Calculated properties

PBEsol predicts that Zn5CdSeTe5 [#156] (+1.6% biaxial strain in the (11-20) plane) has a lattice constant a of 4.312 Å, a lattice constant c of 21.54 Å, a density of 5.617 g/cm³, a mean distance to the nearest neighbour of 2.613 Å, a shortest distance from Cd to its first shell of neighbours of 2.759 Å and a longest distance from Cd to its first shell of neighbours of 2.814 Å.

PBE predicts that Al2B3N5 [Cm] has a lattice constant a of 5.780 Å, a lattice constant b of 2.671 Å, a lattice constant c of 11.61 Å, a density of 2.900 g/cm³, a mean distance to the nearest neighbour of 1.563 Å and a β of the conventional cell of 91.83 °.

PBE gives BaSrTi2O6 [P4/mmm] a lattice constant a of 3.988 Å, a lattice constant c of 7.972 Å, a density of 5.457 g/cm³, a mean distance to the nearest neighbour of 2.146 Å and a shortest distance from Ti to another atom of 1.951 Å.

PBE predicts that CrAuTe2 [#164] (+2% biaxial strain in the (11-20) plane) has a lattice constant a of 4.361 Å, a lattice constant c of 6.019 Å, a density of 8.643 g/cm³, a mean distance to the nearest neighbour of 2.848 Å, a shortest distance from Te to its first shell of neighbours of 2.803 Å and a longest distance from Te to its first shell of neighbours of 3.041 Å.

rev-vdW-DF2 gives NbCoSe4 [#187] a lattice constant a of 3.432 Å, a lattice constant c of 11.54 Å, a density of 6.598 g/cm³, a mean distance to the nearest neighbour of 2.497 Å, a shortest distance from Co to its first shell of neighbours of 2.392 Å and a longest distance from Co to its first shell of neighbours of 2.392 Å.

PBEsol predicts that silver tetraiodomercurate(II) [#82] (+1.2% biaxial strain in the (001) plane) has a lattice constant a of 6.382 Å, a lattice constant c of 12.43 Å, a density of 6.061 g/cm³, a mean distance to the nearest neighbour of 2.798 Å, a shortest distance from Ag to its first shell of neighbours of 2.794 Å and a longest distance from Ag to its first shell of neighbours of 2.795 Å. Measurements on unstrained Ag2HgI4 (I-4) find a = 6.317, c = 12.633 Å (diffraction) and a density of 6.02 g/cm³.

PBE+U predicts that EuCrAl3 [P63/mmc] has a lattice constant a of 6.448 Å and a lattice constant c of 5.435 Å.

r2SCAN predicts that HfGeSi2O8 [P3m1] (at 1.5 GPa) has a lattice constant a of 5.532 Å, a lattice constant c of 9.257 Å, a density of 2.946 g/cm³, a mean distance to the nearest neighbour of 1.647 Å, a shortest distance from O to its first shell of neighbours of 1.595 Å and a longest distance from O to its first shell of neighbours of 1.934 Å.

PBEsol gives TiZrN2 [#123] a lattice constant a of 3.120 Å, a lattice constant c of 4.394 Å, a density of 6.489 g/cm³, a mean distance to the nearest neighbour of 2.197 Å, a shortest distance from Zr to its first shell of neighbours of 2.197 Å and a longest distance from Zr to its first shell of neighbours of 2.206 Å.

PBE predicts that brownmillerite In2Sr2O5 (-2% uniaxial strain along [001]) has a lattice constant a of 16.08 Å, a lattice constant b of 6.160 Å, a lattice constant c of 5.791 Å, a density of 5.615 g/cm³, a mean distance to the nearest neighbour of 2.180 Å and a shortest distance from O to its first shell of neighbours of 2.046 Å. In the lab, In2Sr2O5 (Ima2) shows a = 15.84, b = 6.049, c = 5.81 Å (diffraction, on the paper's own axes).

PBE predicts that Al9CdMnMo [#187] has a lattice constant a of 8.772 Å, a lattice constant c of 2.981 Å, a density of 4.231 g/cm³ and a mean distance to the nearest neighbour of 2.637 Å.

r2SCAN gives ZnMgO2 [#8] (-2.4% uniaxial strain along [010]) a lattice constant a of 10.69 Å, a lattice constant b of 3.155 Å, a lattice constant c of 9.264 Å, a density of 4.307 g/cm³, a mean distance to the nearest neighbour of 1.961 Å and a shortest distance from Zn to its first shell of neighbours of 1.973 Å.